First-principles data

HfZr<sub>2</sub>NbS<sub>8</sub> (C2/m, monoclinic) by r2SCAN meta-GGA (remark: doubtful: it includes the strain energy of another functional's geometry) => formation energy per atom -1.61 eV/atom
Sr<sub>2</sub>AuAsO<sub>6</sub> (C2/m, monoclinic) by LAK (remark: doubtful: it includes the strain energy of another functional's geometry) => formation energy per atom -1.95 eV/atom
Mg<sub>4</sub>Zn<sub>3</sub>O<sub>7</sub> (I4/mmm, tetragonal) by r2SCAN+D3(BJ)-ATM => formation energy per atom -2.39 eV/atom
RbNpCuS<sub>3</sub> (Cmcm, orthorhombic) by MACE-MPA-0 (machine-learned potential) => formation energy per atom -1.19 eV/atom
Sr3HfAl2O9 (P-3m1) by MACE-MPA-0 (machine-learned potential) => formation energy per atom -3.02 eV/atom
MgYAg (P-62m) by LAK (remark: doubtful: it includes the strain energy of another functional's geometry) => formation energy per atom -0.20 eV/atom
Au<sub>7</sub>Zn<sub>2</sub>Ga<sub>2</sub> (Imm2, orthorhombic) by HSE06 hybrid DFT (remark: doubtful: it includes the strain energy of another functional's geometry) => formation energy per atom -0.14 eV/atom
Mg<sub>8</sub>TaNb<sub>3</sub>O<sub>18</sub> (P3, trigonal) by HSE06 hybrid DFT => formation energy per atom -2.92 eV/atom
Zr<sub>2</sub>Ga (P6<sub>3</sub>/mmc, hexagonal) by r2SCAN+D3(BJ) => formation energy per atom -0.52 eV/atom; vs lab value: Zr2Ga (I4/mcm): formation enthalpy -160 kJ/mol (give or take 0.022, by direct synthesis calorimetry)
La<sub>2</sub>Pd<sub>2</sub>Pt<sub>4</sub>Ga (C2, monoclinic) by MACE-MPA-0 (machine-learned potential) => formation energy per atom -0.94 eV/atom
TiCrP (P-62m) by PET-OMat-S (machine-learned potential) => formation energy per atom -0.97 eV/atom
ScRuNiZn (F-43m, cubic) by HSE06 hybrid DFT (remark: doubtful: it includes the strain energy of another functional's geometry) => formation energy per atom -0.40 eV/atom
FeCoPd<sub>4</sub>Ni<sub>5</sub> (Cm, monoclinic) by HSE06 hybrid DFT (remark: doubtful: the cells may be in different spin or electronic states, so their differences needn't come from the stated change) => formation energy per atom -0.24 eV/atom
Zr<sub>3</sub>Ni<sub>4</sub>As<sub>2</sub>Sb<sub>2</sub> (I-42m, tetragonal) by HSE06 hybrid DFT => formation energy per atom -0.83 eV/atom
Ag<sub>2</sub>Nb<sub>2</sub>Se<sub>5</sub>S (Amm2, orthorhombic) by GGA-PBEsol => formation energy per atom -0.61 eV/atom
IrPtPd<sub>2</sub>Ge<sub>4</sub> (Pm, monoclinic) by GGA-PBEsol => formation energy per atom -0.49 eV/atom
beta-bismuth niobate by GGA-PBEsol => formation energy per atom -2.18 eV/atom
Cu<sub>9</sub>CoSb<sub>2</sub> (P-3m1, trigonal) by r2SCAN meta-GGA => formation energy per atom 0.15 eV/atom
Zr<sub>3</sub>Si<sub>2</sub>Ge (C2/c, monoclinic) by TPSS (remark: doubtful: it includes the strain energy of another functional's geometry) => formation energy per atom -0.96 eV/atom
MgCu<sub>2</sub>Se<sub>2</sub> (R-3m, rhombohedral) by r2SCAN meta-GGA => formation energy per atom -0.61 eV/atom
Sc<sub>12</sub>Ga<sub>2</sub>AlZn (Imm2, orthorhombic) by PET-OMAD-S (machine-learned potential) => formation energy per atom -0.28 eV/atom
Mo<sub>2</sub>S<sub>2</sub>SeTe (C2/m, monoclinic) by rVV10 => formation energy per atom -0.66 eV/atom
Hf<sub>10</sub>Ga<sub>6</sub>C (P-31m, trigonal) by r2SCAN meta-GGA => formation energy per atom -0.63 eV/atom
TiNb<sub>2</sub>Ru<sub>3</sub> (P4/mmm, tetragonal) by PET-MAD-S 1.6 (machine-learned potential) => formation energy per atom -0.45 eV/atom